At the PBEsol level, Al3BP4 (Pmm2) (remark: doubtful) shows a static relative permittivity of 11.1.
According to r2SCAN, ZnHg₂SeTe₂ (P3m1) has a formation energy of -0.32 eV/atom.
At the MACE-MPA-0 (machine-learned potential) level, Rh2O3(II)-type Ga₂O₃ (+2% [001] uniaxial strain, lateral dimensions fixed) (remark: without LO-TO splitting) shows a highest optical phonon frequency at Γ of 652 cm-1. As measured, unstrained Ga2O3 (beta (monoclinic), C2/m) has a highest zone-centre phonon of 766.2 cm⁻¹ (single crystal, Raman spectroscopy).
According to HISS, MnGaAl₂ (I4/mmm) (remark: doubtful; without LO-TO splitting) has a highest optical phonon frequency at Γ of 293 cm-1.
According to PBEsol+SOC, TiNbP₂ (P3̄m1) has a N(E) within ~0.2 eV of E_F of 0.729 states/eV per atom and a ⟨v_F⟩ of 3.095 10⁵ m/s.
At the HSE12 level, L12 NbRh₃ (under biaxial strain of +1.5% in the (110) plane) shows a wavenumber of the lowest-lying optical phonon at the Brillouin zone centre (negative if imaginary) of 128.4 cm-1.
According to PBEsol, Ga2InSb2 (P-3m1) has a product of resistivity and electron mean free path along the c direction of 20.96 10⁻¹⁶ Ω m².
At the PBEsol level, WNi3Mg2 (P4/mmm) shows a formation energy of -0.06 eV/atom.
According to PET-MAD-S 1.6+D3(BJ) (machine-learned potential), TiGe₂C₃ (P6₃mc) has a V/N of 12.3 Å³ per atom.
At the PBEsol level, YRhTe (F4̄3m) shows an elastic stiffness c44 of 48.29 GPa, a Poisson's ratio from the Hill-averaged bulk and shear moduli of 0.301, a longitudinal acoustic velocity (polycrystalline average) of 4.754 km s⁻¹, a polycrystalline transverse sound velocity of 2.537 km s⁻¹ and a Debye temperature (elastic) of 299.5 K.
According to HSE06, NaNbTe₂ (P6̄m2) has a calculated VBM–CBM gap of 0.71 eV.
According to HSE06, RuMoCN (Amm2) has a formation energy of 0.21 eV/atom.
At the r2SCAN+D3(BJ) level, Na₂Hf₂O₅ (C2/m) shows a mean high-frequency relative permittivity of 2.904 and a n_∞ (orientational average) of 1.704.
At the PBEsol level, TiTa₄ (R3̄m) shows a bulk modulus B of 187 GPa.
According to PBEsol, Zr₂Mg₃Ge (Pmm2) has a formation energy of -0.11 eV/atom.
According to vdW-DF-cx, TiSn₃S₆Te₂ (P3m1) (-3% uniaxial deformation along [112̄0]) has a N(E) within ~0.4 eV of E_F of 0.315 states/eV per atom.